DFT results

orthorhombic Li$_{2}$Mg (Cmcm) was studied in PBEsol, where its mean density of states in a window of roughly ±0.4 eV centred on E$_{F}$ equals 0.477 states/eV per atom.
Ge substituting for Sb (3-fold site) in Sb2S3 (C2/m) (1 in 12) was studied in rev-vdW-DF2, where its energy of substitution equals 0.41 eV.
Within r2SCAN, tetragonal NiIn$_{2}$ (I4/mcm) (remark: doubtful) is found to have a mean density of states in a window of roughly ±0.2 eV centred on E$_{F}$ of 0.413 states/eV per atom.
Within PBE, hexagonal CoTe(10$\bar{1}$0) surface (P6$_{3}$/mmc) (10.0 Å slab) (remark: doubtful: it includes the strain energy of another functional's geometry) is found to have a specific surface energy of 0.86 J/m².
Within PET-MAD-S 1.6 (machine-learned potential), tetragonal Zr$_{2}$Al (I4/mcm) is found to have a V/N of 21.3 Å^3/atom.
A 2D slab of monoclinic NbOI$_{2}$ (C2) (2L) was studied in PET-OMAD-S+D3(BJ) (machine-learned potential), where its energy of cleavage equals 0.46 J/m².
antifluorite Mg$_{2}$Sn(110) surface (11.9 Å slab) was studied in PBE+D3(BJ) (remark: doubtful: it includes the strain energy of another functional's geometry), where its specific surface energy equals 0.84 J/m².
Within r2SCAN, orthorhombic ordered Na$_{0.5}$Li$_{0.5}$Ba$_{0.5}$Ca$_{2.5}$N (Amm2) is found to have a mean density of states in a window of roughly ±0.4 eV centred on E$_{F}$ of 0.550 states/eV per atom.
cubic Te(001) surface (Pm$\bar{3}$m) (16.0 Å slab) was studied in PBEsol, where its mean density of states in a window of roughly ±0.2 eV centred on E$_{F}$ equals 0.620 states/eV per atom.
A neutral Cu interstitial in tetragonal ordered Hf$_{0.25}$Zr$_{0.75}$O$_{2}$ (I$\bar{4}$2m) (24-atom supercell) was studied in PBE, where its maximum host-atom displacement equals 0.269 angstrom.
Within rev-vdW-DF2, the (11-20) surface of wurtzite InAs (P63mc) (8.7 Å film) is found to have a computed energy band gap of 0.89 eV. Experiment gives InAs (wurtzite, P63mc) a band gap of 0.48 eV (nanostructure, 10 K, polarized photocurrent spectroscopy).
A 2D slab of ordered Sb$_{2}$S$_{1.5}$Te$_{1.5}$ was studied in HSE06 (remark: doubtful), where its ionization potential equals 5.34 eV.